DFT results

ordered Cs<sub>0.5</sub>Rb<sub>0.5</sub>MgCl<sub>3</sub> (P-6m2, #187); PBEsol (remark: doubtful: it includes the strain energy of another functional's geometry); energy of mixing from CsMgCl3 and RbMgCl3 in the P63/mmc structure: 1.344 meV/atom
NiCo<sub>2</sub>Cl<sub>5</sub>Br (Cm, #8); r²SCAN0 (remark: doubtful: it includes the strain energy of another functional's geometry); energy of mixing from Ni3Cl5Br and Co3Cl5Br in the Cm structure: 5.173 meV/atom
SnCdO<sub>3</sub> (001) (Pnma, #62), 5.5 Å thick film; PBEsol; calculated smallest direct gap: 1.108 eV; vs experiment: bulk SnCdO3 (Pnma): optical gap = 3.0 eV (at an unstated temperature)
HfTi4N5 (I4/m), neutral Ti vacancy, 30-atom cell, from the pure elements; PBE; defect formation energy: 2.61 eV
Fe2B (I4/mcm), neutral Fe vacancy, 24-atom cell, B-rich; MACE-MPA-0 (machine-learned potential); defect formation energy: 1.54 eV
ordered Cd<sub>0.2</sub>Zn<sub>0.8</sub>S<sub>0.8</sub>Te<sub>0.2</sub> (R3m, #160); PET-OMAD-S+D3(BJ) (machine-learned potential); shear modulus (Hill average): 23.44 GPa; Young's modulus (Hill average): 63.20 GPa; elastic constant C11: 100.5 GPa; elastic constant C12: 54.62 GPa; elastic constant C13: 47.10 GPa; elastic constant C33: 127.1 GPa
ordered Mg<sub>0.5</sub>Zn<sub>0.5</sub>SnO<sub>3</sub> (R3, #146); PBEsol; elastic Debye temperature: 478.4 K
CoPt2Ni3 (C2/m), (100) surface, 6.4 Å film; PBE; work function: 5.14 eV
PtS<sub>2</sub> (P-3m1, #164), sheet, 1-layer slab; optB88-vdW; cleavage energy: 0.46 J/m2
α-Fe (110), 9.8 Å thick film; PBEsol; calculated band gap: 0.00 eV; vs experiment: bulk Fe (Im-3m): band gap = 0 eV (a metal, no gap)
PdLiPt<sub>3</sub> (P2/m, #10); LAK (remark: doubtful: it includes the strain energy of another functional's geometry); energy of formation: -0.29 eV/atom
MgTe (10-10) (P6<sub>4</sub>22, #181), 10.3 Å thick film; MS2; ionization energy: 5.81 eV